Formula, Space group, Case, Method, Remark, Calculated smallest direct gap [eV], lab value
Na3NbO8, I-42m, -, HSE06@PBE, -, 5.122, -
MoSeTe, -, freestanding sheet, HSE06, -, 1.773, -
barium titanium oxide, No. 38, +0.75% uniaxial strain along [001], HSE06, -, 3.995, "unstrained BaTiO3 (tetragonal, P4mm): smallest direct gap = 3.13 eV (single crystal, 298 K, from k^2 extrapolation, optical absorption edge)"
YScAlN3, Imm2, -, PBEsol, -, 1.016, -
GeHfO2S, P4/mmm, -, HSE06@PBE, -, 1.829, -
In4GaP4As, Imm2, -, SCAN, -, 0.800, -
GaInPAs, No. 160, -, PBEsol, -, 0.311, -
ScAlO₃, No. 156, at 4.5 GPa, GW (G0W0@PBE), -, 5.690, -
CdZnSn2O6, R3, on the lattice of CdZnGe2O6, HSE06@PBE, -, 3.812, -
TiAl₂SrO₆, No. 121, -, HSE06, -, 3.080, -
O2-LiCoO2, P63mc, -0.75% biaxial strain in the (0001) plane, LDA, -, 0.845, -
monoclinic barium bismuth oxide, No. 12, +1% uniaxial strain along [010], PBE, doubtful: the gap is so narrow that the bands may be crossed or inverted, 0.886, -
wurtzite AlN, P63mc, -, WC, -, 4.102, "band gap = 6.28 eV (wurtzite, 300 K)"
NaLi2F3, Immm, at 4.5 GPa, PBE0@PBE, -, 11.01, -
α-trisilicon tetranitride, -, -1.2% biaxial strain in the (0001) plane, HSE06@PBE, -, 6.435, "unstrained Si3N4 (P31c): optical gap = 5.6 eV (powder, diffuse reflectance edge)"
AlScSb₂, No. 156, -, PBEsol, -, 1.111, -